{"compound": "MgGeO3", "space_group": "R32", "method": "r2SCAN", "electronic part of the relative permittivity at the r²SCAN level": 3.53}
{"compound": "orthorhombic lanthanum trifluoride (LaF₃)", "space_group": "No. 59", "method": "r2SCAN", "electronic part of the relative permittivity at the r²SCAN level": 2.98}
{"compound": "spinel MgRh₂O₄", "space_group": "No. 227", "method": "r2SCAN", "electronic part of the relative permittivity at the r²SCAN level": 6.08}
{"compound": "tetragonal PbTiO3", "space_group": "P4mm", "method": "r2SCAN", "electronic part of the relative permittivity at the r²SCAN level": 5.64, "experimental value": "electronic permittivity 7 (300 K)"}
{"compound": "AgC4N3", "space_group": "Fdd2", "method": "r2SCAN", "electronic part of the relative permittivity at the r²SCAN level": 3.11}
{"compound": "ZnTe", "space_group": "F-43m", "method": "r2SCAN", "electronic part of the relative permittivity at the r²SCAN level": 7.83, "experimental value": "electronic permittivity 7.28 (sphalerite)"}
{"compound": "monoclinic CsSiPTe", "space_group": "No. 5", "method": "r2SCAN", "electronic part of the relative permittivity at the r²SCAN level": 5.45}
{"compound": "orthorhombic MgCoRhO₄", "space_group": "No. 74", "method": "r2SCAN", "electronic part of the relative permittivity at the r²SCAN level": 6.14}
{"compound": "trigonal LaAgCdAs₂", "space_group": "No. 156", "method": "r2SCAN", "electronic part of the relative permittivity at the r²SCAN level": 14.76}
{"compound": "TlLaSe2", "space_group": "R-3m", "method": "r2SCAN", "electronic part of the relative permittivity at the r²SCAN level": 7.04}
{"compound": "tetragonal yttrium oxide chloride", "space_group": "No. 129", "method": "r2SCAN", "electronic part of the relative permittivity at the r²SCAN level": 3.97}
{"compound": "ferroelectric RDP (RDP)", "method": "r2SCAN", "electronic part of the relative permittivity at the r²SCAN level": 2.27}
{"compound": "monoclinic PbPdSi(P₂O₇)₂", "space_group": "No. 11", "method": "r2SCAN", "electronic part of the relative permittivity at the r²SCAN level": 3.31}
{"compound": "tetragonal K₂CaH₄", "space_group": "No. 139", "method": "r2SCAN", "electronic part of the relative permittivity at the r²SCAN level": 2.74}
{"compound": "cubic bismuth telluride iodide (BiTeI)", "space_group": "No. 216", "method": "r2SCAN", "electronic part of the relative permittivity at the r²SCAN level": 8.53, "experimental value": "BiTeI (P3m1): electronic permittivity 19 (in the basal plane)"}
{"compound": "α-quartz GeO2", "space_group": "P3121", "method": "r2SCAN", "electronic part of the relative permittivity at the r²SCAN level": 2.95, "experimental value": "GeO2 (P42/mnm): electronic permittivity 4.4 (along c)"}
{"compound": "antiferroelectric orthorhombic lead hafnium oxide", "method": "r2SCAN", "electronic part of the relative permittivity at the r²SCAN level": 5.54}
{"compound": "monoclinic GaRhO₃", "space_group": "No. 12", "method": "r2SCAN", "electronic part of the relative permittivity at the r²SCAN level": 5.98}
{"compound": "trigonal Pt₃Sn₂Se₆", "space_group": "No. 156", "method": "r2SCAN", "electronic part of the relative permittivity at the r²SCAN level": 13.26}
{"compound": "double perovskite tricalcium tungstate", "method": "r2SCAN", "electronic part of the relative permittivity at the r²SCAN level": 4.04}
{"compound": "rhombohedral ZnHf(BO₃)₂", "space_group": "No. 148", "method": "r2SCAN", "electronic part of the relative permittivity at the r²SCAN level": 3.61}
{"compound": "monoclinic PbBrCl₃", "space_group": "No. 12", "method": "r2SCAN", "electronic part of the relative permittivity at the r²SCAN level": 4.43}
{"compound": "CsAgH2", "space_group": "P4/mmm", "method": "r2SCAN", "electronic part of the relative permittivity at the r²SCAN level": 3.68}
{"compound": "rhombohedral Tl₂(C₃H₆)(B₁₂H₁₂)", "space_group": "No. 146", "method": "r2SCAN", "electronic part of the relative permittivity at the r²SCAN level": 3.46}
{"compound": "orthorhombic La₂NI₂Br", "space_group": "No. 72", "method": "r2SCAN", "electronic part of the relative permittivity at the r²SCAN level": 5.11}
{"compound": "rhombohedral LuCuO₂", "space_group": "No. 166", "method": "r2SCAN", "electronic part of the relative permittivity at the r²SCAN level": 4.79}
{"compound": "tetragonal Cs₂MgH₄", "space_group": "No. 139", "method": "r2SCAN", "electronic part of the relative permittivity at the r²SCAN level": 3.45}
{"compound": "KSbP2S6", "space_group": "P21", "method": "r2SCAN", "electronic part of the relative permittivity at the r²SCAN level": 5.79}
{"compound": "orthorhombic Ba₂LaGaO₅", "space_group": "No. 46", "method": "r2SCAN", "electronic part of the relative permittivity at the r²SCAN level": 4.06}
{"compound": "trigonal In₂SiF₆", "space_group": "No. 164", "method": "r2SCAN", "electronic part of the relative permittivity at the r²SCAN level": 3.23}
{"compound": "ilmenite-type zinc metagermanate", "method": "r2SCAN", "electronic part of the relative permittivity at the r²SCAN level": 3.99}
{"compound": "Ba3BiN", "space_group": "R3m", "method": "r2SCAN", "electronic part of the relative permittivity at the r²SCAN level": 9.98}